Simulation summary

formula & space group & system & method & remark & result & expt. \\
\hline
orthorhombic ordered InAs$_{0.5}$Sb$_{0.5}$ & Pmn2$_{1}$, orthorhombic & - & DFT-r2SCAN & - & mean atomic volume 31.8 Å^3/atom & - \\
rhombohedral PtTe & R$\bar{3}$m, rhombohedral & (10$\bar{1}$0) plane strained biaxially by -3.6%, remaining dimensions unchanged & r2SCAN+D3(BJ) & - & mean density of states in a window of roughly ±0.2 eV centred on E$_{F}$ 0.441 states/eV per atom; average Fermi velocity 9.022 10⁵ m/s; strain energy 32.83 meV/atom; mean biaxial stress (tension positive) -7.148 GPa & - \\
zinc-blende GaAs & F-43m & +1.5% biaxial strain in the (001) plane & DFT-PBE & - & theoretical band-gap energy 0.00 eV & unstrained GaAs (sphalerite, F-43m): band gap = 1.43 eV (at Γ) \\
monoclinic Ti$_{2}$AgAl$_{5}$ & P2, monoclinic & - & EAM (force field) & - & Voigt–Reuss–Hill shear modulus 18.93 GPa; VRH Young's modulus 52.12 GPa; VRH Poisson's ratio 0.376; longitudinal wave velocity of the polycrystalline aggregate 4.844 km s⁻¹; polycrystalline shear wave velocity 2.157 km s⁻¹; Debye temperature from elastic constants 280.4 K & - \\
cubic ordered Cd$_{0.25}$Zn$_{0.75}$Se & P$\bar{4}$3m, cubic & - & HSE06@PBE & - & theoretical band-gap energy 2.03 eV & Cd0.25Zn0.75Se (alloy, F-43m): band gap = 2.46 eV (film, 15 K, photoluminescence) \\
trigonal selenium (Se) & P3$_{1}$21, trigonal & (0001) biaxial strain, ε = -0.75% & PBE+D3(BJ) & - & strain energy 0.270 meV/atom; mean biaxial stress (tension positive) -0.237 GPa & - \\
orthorhombic Ba$_{2}$SrTi$_{3}$O$_{9}$ & Cmmm, orthorhombic & (001) biaxial strain, ε = -1% & mBJ & - & theoretical minimum direct band gap 2.896 eV & - \\
hexagonal aluminium phosphide (AlP) & P6$_{3}$mc, hexagonal & lattice fixed to that of AlAs & DFT-HSE06 & - & theoretical band-gap energy 2.75 eV & unstrained AlP (zincblende, F-43m): band gap = 2.45 eV (298 K, indirect) \\
cubic Pt$_{2}$MnGa & Fm$\bar{3}$m, cubic & - & DFT-PBEsol & - & magnetic moment 1.01 Bohr magnetons per atom & - \\
tetragonal ordered Hf$_{0.25}$Zr$_{0.75}$O$_{2}$ & P4/mmm, tetragonal & at a pressure of 2.5 GPa & SevenNet-0 (machine-learned potential) & - & mean atomic volume 11.1 Å^3/atom & - \\
monoclinic MoReC$_{2}$Te$_{2}$ & P2/m, monoclinic & - & LDA (VWN) & - & mean density of states in a window of roughly ±0.2 eV centred on E$_{F}$ 0.474 states/eV per atom & - \\
FeCoPtNi & Pmmm & - & PET-OMat-S (machine-learned potential) & - & mean atomic volume 12.4 Å^3/atom & - \\
monoclinic In$_{5}$N$_{2}$P$_{3}$ & Cm, monoclinic & (11$\bar{2}$0) biaxial strain, ε = -3% & DFT-r2SCAN & - & theoretical band-gap energy 0.00 eV & - \\
tetragonal MnFe$_{2}$Ga & I4/mmm, tetragonal & (001) biaxial strain, ε = +1.5% & WC & - & magnetic moment 0.00 Bohr magnetons per atom & - \\
VCl2Br2 & Cm & at 3 GPa & PBE+D3(BJ) & - & mean atomic volume 22.5 Å^3/atom & - \\
tetragonal tungsten(VI) oxide (WO$_{3}$) & P4/nmm, tetragonal & - & RPBE & doubtful: it includes the strain energy of another functional's geometry & E − E(P$\bar{4}$21m) 5.82 meV/atom & - \\